Simulation summary

Calculations on 2H-SiC with LDA yield a B0 of 231 GPa. In experiments on SiC (phase not stated), the bulk modulus is 224 GPa.
With PBE, we obtain for Ni₅Ge₂Si₃ (P4/mmm, tetragonal) (remark: doubtful: it includes the strain energy of another functional's geometry) an E_form of -0.21 eV atom⁻¹.
With PET-OMat-S (machine-learned potential), we obtain for Mn6AlBSb (P-6) a B0 of 105 GPa.
Calculations on Y₂GaBN₄ (P3m1, trigonal) (at 3 GPa) with PBE yield a hole conductivity effective mass (directional harmonic mean) of 1.341 m_0.
Calculations on Sn₃Ge₅ (P3m1, trigonal) with PBEsol yield a volume of 27.1 A^3/atom.
Calculations on ZrTi₃Si₂Ge₂ (Pmm2, orthorhombic) with LDA yield a DOS near EF (about ±0.2 eV) of 0.506 states/eV per atom.
With HSE06@PBE, we obtain for SrSe (Fm3̄m, cubic) (on the lattice of SrTe) a calculated band-gap energy of 3.10 eV. Experimentally, unstrained SrSe (NaCl type, Fm-3m) has an optical gap of 3.73 eV (300 K, absorption edge).
Calculations on InGaO₃ (Cm, monoclinic) (+2.25% shear strain between [010] and [100]) with AM05 yield a calculated minimum vertical band gap of 0.967 eV. Measurements on unstrained InGaO3 (β-Ga2O3 type, C2/m) find a band gap of 3.3 eV (approximate).
Calculations on B1 NaBr (at 4.5 GPa) with r2SCAN yield an electron effective mass m* of 0.31 m_0.
Calculations on LiLa4AgO8 (Cmmm) with LDA (remark: doubtful) yield a calculated minimum vertical band gap of 1.248 eV.
Calculations on LuTaO₄ (P2/c, monoclinic) (+3% biaxial strain in the (001) plane) with PBE yield a volume of 13.0 A^3/atom. Experiment gives unstrained LuTaO4 (P2/c) a volume of 11.92 Å³/atom (diffraction).
With PBEsol, we obtain for MgCo4S6 (R-3) a DOS near EF (about ±0.4 eV) of 0.549 states/eV per atom.
Calculations on a free-standing 2D crystal of In₂NCl with HSE06@PBE yield a calculated band-gap energy of 1.70 eV.
With r2SCAN, we obtain for CoFe (R3̄m, rhombohedral) a DOS near EF (about ±0.2 eV) of 0.782 states/eV per atom, a ⟨vF⟩ of 3.510 10⁵ m/s, a spin polarization P close to the Fermi level of -68.30 % and a largest atomic spin magnetic moment of 2.787 Bohr magnetons. Measurements on Fe0.5Co0.5 (alloy) find an ordered moment of 2.9 μB (for Fe, neutron diffraction).
Calculations on HfZrSe₄ (C2/m, monoclinic) with PBE+D3(BJ) (remark: without LO-TO splitting) yield a highest phonon wavenumber at q = 0 (without LO–TO splitting) of 237 cm⁻¹.
Calculations on MgCd₂ZnO₄ (Pm, monoclinic) with PBEsol yield a volume of 13.8 A^3/atom.
With revPBE, we obtain for Fe₄Pd (I4/mmm, tetragonal) (on the lattice of Fe4Ni) a calculated band-gap energy of 0.00 eV.
With PBE, we obtain for GaAlBAs₃ (P3m1, trigonal) (+0.8% biaxial strain in the (0001) plane) a lattice parameter a of 3.870 angstrom, a lattice parameter c of 9.526 angstrom, a ρ of 4.465 g/cm3, a mean nearest-neighbour (NN) spacing of 2.293 angstrom, a shortest Al–neighbor distance in the first coordination shell of 2.419 angstrom and a longest Al bond length in the first coordination shell of 2.461 angstrom.
With MACE-MPA-0 (machine-learned potential), we obtain for antiperovskite La₃InO a volume of 26.0 A^3/atom.
With LDA+SOC, we obtain for B2NP (P-6m2) a volume of 11.8 A^3/atom.
Calculations on cubic SrHfO₃ with MACE-MPA-0 (machine-learned potential) (remark: without LO-TO splitting) yield a highest phonon wavenumber at q = 0 (without LO–TO splitting) of 569 cm⁻¹.
Calculations on RuMnPtNi (Pmmm, orthorhombic) with PBEsol yield a volume of 12.7 A^3/atom.
Calculations on RuCo₂PdSi₈ (Pmmm, orthorhombic) with r2SCAN yield a DOS near EF (about ±0.4 eV) of 0.283 states/eV per atom.
With vdW-DF, we obtain for Na₉Sn₄ (Cmcm, orthorhombic) (+1.5% shear strain between [010] and [001]) a DOS near EF (about ±0.4 eV) of 0.284 states/eV per atom.